## manganese(II) oxide (space group P63/mmc)
r2SCAN+U results
largest atomic moment: 4.09 μB
magnetisation: 0.00 T
lead of parallel spins over the best other order: -90 meV per magnetic atom
expt.: MnO (Fm-3m): ordered moment = 4.61 μB (for Mn, at 2 K, by neutron diffraction, on a powder)

## AgFeS2 (space group I-42d)
r²SCAN results
density: 4.55 g/cm³
cohesive energy: 3.80 eV/atom
expt.: density = 4.53 g/cm³ (chalcopyrite)

## CuMgMnPtSe4 (space group P-3m1)
r2SCAN+rVV10 results
energy above competing phases: 42 meV/atom
states at Fermi level: 0.14 per eV per atom

## layered LiCrO2 (space group R-3m), transition: Néel
HSE06 fit to orders results
Curie-Weiss temperature by the fit to orders in HSE06: -302 K
expt.: Curie-Weiss temperature = -620 K (from the magnetic susceptibility)

## BiGeRuO7 (space group P1)
r2SCAN+rVV10 results
energy of formation: -1.30 eV per atom

## Ba2SrFeN3 (space group R-3)
r²SCAN results
energy of formation: -0.75 eV per atom

## Ag4CdFe2SnO8 (space group P1)
r²SCAN results
volume: 14.9 Å³ per atom

## CuInO(AsO4) (space group Pnma)
r2SCAN+rVV10 results
density: 5.50 g/cm³
energy above competing phases: 49 meV/atom
cohesive energy: 4.41 eV/atom

## Nb4V3Mn11 (space group P-3m1)
r²SCAN results
largest atomic moment: 3.57 μB
magnetisation: 0.85 T
size of the spin polarisation at Fermi level: 13 %

## Bi2ZrSnS6 (space group Cmc21)
r2SCAN+rVV10 results
theoretical band gap: 1.31 eV

## ZrZnBi2 (space group I4/mcm)
r2SCAN+rVV10 results
density: 9.95 g/cm³
energy above competing phases: 224 meV/atom
cohesive energy: 3.28 eV/atom
states at Fermi level: 0.21 per eV per atom

## copper metasilicate (space group Pnma), start: r²SCAN
DFT (r2SCAN) results
band gap of the r2SCAN run from which G0W0 starts: 1.62 eV

## FePd2Be3 (space group P4/mmm)
PBEsol results
energy of formation: -0.45 eV per atom

## CuFeIn2O5 (space group P-6m2)
r2SCAN+U+rVV10, by a search for non-collinear orders results
net moment with spins free to turn: 0.00 μB per formula unit

## BiAsTeSe2 (space group R3m)
AMSET (on r2SCAN's bands) results
mobility of electrons in the cell: 1116.2 cm²/(V s)
mobility of holes in the cell: 194.5 cm²/(V s)

## GaCrGeS5 (space group Pnma)
r2SCAN+rVV10 results
theoretical band gap: 1.26 eV